HSE06 hybrid DFT gives a freestanding sheet of ordered ZrS0.5Se1.5 a calculated band gap of 1.4 eV.
In experiments on unstrained Hg2GeSe4 (low-temperature tetragonal, I-4), the band gap is 1.17 eV. DFT-LDA gives Hg2GeSe4 in I-4 (+1.5% biaxial strain in the (100) plane, other dimensions held) a calculated band gap of 0.3 eV.
In experiments on unstrained In0.5Ga0.5Sb (alloy, F-43m), the band gap is 0.34 eV. HSE06+SOC predicts that CuPt-ordered In0.5Ga0.5Sb (+1% uniaxial strain along [11-20]) (remark: doubtful: the step to a band edge, which was taken from another method's bands, may not hold here) has a calculated band gap of 0.0 eV.
DFT (PBEsol) gives lithium orthotellurate (Li6TeO6) in R-3 (+2.4% biaxial strain in the (0001) plane) a calculated band gap of 3.0 eV.
HSE06 hybrid DFT predicts that a sheet of HfSSe has a calculated band gap of 1.6 eV.
HSE06 hybrid DFT gives PbHfO2S in P4/mmm (at 9 GPa) a calculated band gap of 1.8 eV.
In the lab, InGaP2 (phase not stated) shows a band gap of 1.83 eV (p-type layer in tandem cell). rev-vdW-DF2 predicts that InGaP2 in P-4m2 (on the lattice of InGaAs2) has a calculated band gap of 0.0 eV.
Measurements on Ga2PAs (alloy, F-43m) find a band gap of 2.0 eV (300 K). DFT-LDA predicts that Ga2PAs in P3m1 has a calculated band gap of 0.8 eV.
When unstrained SiC (8H, P63mc) is measured, the band gap is 2.86 eV (indirect, exciton gap). LAK gives carborundum (SiC) in P63mc (+1% biaxial strain in the (0001) plane) a calculated band gap of 2.8 eV.
PBE0@PBE gives MgZn6O7 in Cm a calculated band gap of 3.3 eV.
rSCAN gives B6N5P in R32 (at 2 GPa) a calculated band gap of 2.1 eV.
DFT (PBEsol) predicts that TaVO5 in I4mm (remark: doubtful: the gap is so narrow that the bands may be crossed or inverted) has a calculated band gap of 0.1 eV.
HSE06 hybrid DFT predicts that ordered Ta0.25Nb0.75N in C2 has a calculated band gap of 0.9 eV.
DFT (PBEsol) predicts that SrBaZr2O6 in P4/mmm has a calculated band gap of 3.2 eV.
DFT-LDA gives ordered WSe0.25Te1.75 in P3m1 a calculated band gap of 0.5 eV.
DFT (PBE) predicts that TiW2NbO8 in Pmmm (+2% uniaxial strain along [010]) has a calculated band gap of 0.0 eV.
LAK predicts that ScGaB2N4 in Amm2 (+0.5% uniaxial strain along [010]) has a calculated band gap of 2.6 eV.
Measurements on InP (P63mc) find a band gap of 1.42 eV (nanostructure, 300 K, photoluminescence). PW91 predicts that WZ indium monophosphide (+3.6% uniaxial strain along [0001]) has a calculated band gap of 0.4 eV.
PBE0@PBE predicts that In2GaAl3N6 in Cm (-1.2% biaxial strain in the (001) plane) has a calculated band gap of 3.3 eV.
DFT (PBEsol) gives ordered Ge0.5Si0.5C in R3m (+0.5% biaxial strain in the (11-20) plane) a calculated band gap of 1.3 eV.
HSE06@PBE predicts that Hf2ZrO6 in Immm has a calculated band gap of 5.5 eV.
PBE0 gives Ge3N4 in I-43d a calculated band gap of 4.2 eV.
As measured, unstrained BiSeI (Pnma) has an optical gap of 1.32 eV (light polarised E perpendicular to c). DFT-LDA gives bismuth selenide iodide (BiSeI) in Pnma (+0.8% uniaxial strain along [010]) a calculated band gap of 1.3 eV.
HSE06 hybrid DFT predicts that GeSi7 in P-43m (-2.4% biaxial strain in the (001) plane) has a calculated band gap of 0.9 eV.